Q: What does DFT-PBEsol give for tetragonal ordered Si0.5Ge0.25Sn0.25 (space group P-4m2) (remark: doubtful: the gap is so narrow that the bands may be crossed or inverted)?
A: The calculated band-gap energy is 0.13 eV.

Task: estimate the DFT-PBEsol result for Ta2CoCuSn2 (space group P3m1).
Answer: calculated band-gap energy 0.00 eV

Task: estimate the DFT (LDA) result for trigonal Sb3Al3PAs5 (space group P3m1).
Answer: calculated band-gap energy 0.00 eV

In the lab, unstrained HgIn (R-3m) shows a band gap of 0 eV (a metal, no gap).
Task: estimate the r²SCAN+SOC result for rhombohedral HgIn intermetallic (space group R-3m) (+2.4% (0001) biaxial strain).
Answer: calculated band-gap energy 0.00 eV

In the lab, KF (Fm-3m) shows an optical gap of 9.8 eV (lowest absorption peak).
Q: What does GW (G₀W₀@PBEsol) give for cubic KF (potassium fluoride) (space group Fm-3m)?
A: The calculated band-gap energy is 9.54 eV.

Task: estimate the rVV10 result for orthorhombic Au4In7Sb (gold indium antimonide) (space group Amm2) (P = 1 GPa).
Answer: calculated band-gap energy 0.00 eV

Q: What does DFT-r2SCAN give for trigonal Ru7Ir3 intermetallic (space group P3m1)?
A: The calculated band-gap energy is 0.00 eV.

Q: What does DFT-HSE06 give for orthorhombic TiSiO4 (space group Cmmm)?
A: The calculated band-gap energy is 2.64 eV.

Q: What does DFT-PBE give for tetragonal SnPbSi2Ge4 (space group I-4)?
A: The calculated band-gap energy is 0.00 eV.

Task: estimate the DFT (LDA) result for orthorhombic PtNiSi2 (platinum nickel silicide) (space group Pmn2_1) (+1.5% (010) biaxial strain).
Answer: calculated band-gap energy 0.00 eV

When CdO (Fm-3m) is measured, the optical gap is 2.3 eV (undoped).
Q: What does HSE03 give for wurtzite CdO (space group P63mc)?
A: The calculated band-gap energy is 0.90 eV.

Task: estimate the LDA (VWN) result for monoclinic ordered Sn0.75Ge0.25O2 (space group C2/m).
Answer: calculated band-gap energy 0.49 eV